Simulation summary

[r2SCAN] pentavanadium octasulfide (V₅S₈) (#194) (remark: the magnetic order is undecided): magnetic moment per atom = 0.21 μB per atom
[r2SCAN] Sc5Ni3 (P63/mcm): magnetic moment per atom = 0.00 μB per atom
[r²SCAN+rVV10] AgAl(CO₃)(OH)₂ (#74): magnetic moment per atom = 0.00 μB per atom
[r²SCANh] Na₄RuIr₃Si₄ (#111): magnetic moment per atom = 0.00 μB per atom
[r2SCAN] Y2Mn2O7 (Fd-3m): magnetic moment per atom = 0.55 μB per atom [lab value: saturation moment per atom = 0.4818 μB (powder, 5 K, magnetization versus field)]
[r2SCAN] ordered Rb₂Li₂CuGaSe₂.₅S₁.₅ (#5): magnetic moment per atom = 0.00 μB per atom
[r2SCAN] Ta₂MoSi (#86): magnetic moment per atom = 0.00 μB per atom
[r²SCAN+U] AlWO₅ (#15): magnetic moment per atom = 0.00 μB per atom
[r2SCAN] Na₂CaAl₂SiO₄(PO₄)₂ (#9): magnetic moment per atom = 0.00 μB per atom
[r2SCAN] Ni₂₄Ru₃OsZn₄ (#65) (remark: the magnetic order is undecided): magnetic moment per atom = 0.24 μB per atom
[r2SCAN] Na₇Bi₂Nb₅O₂₁ (#146): magnetic moment per atom = 0.00 μB per atom
[r²SCAN+U] orthorhombic tungsten(IV) oxide (#62): magnetic moment per atom = 0.00 μB per atom
[r2SCAN] Ge11RuSi12O48 (C2): magnetic moment per atom = 0.00 μB per atom
[r²SCAN+rVV10] Na₂LiBiO₄ (#2): magnetic moment per atom = 0.00 μB per atom
[r2SCAN] PdHf₇O₁₆ (#9): magnetic moment per atom = 0.00 μB per atom
[r2SCAN] Sc₃PdAl₂ (#227): magnetic moment per atom = 0.13 μB per atom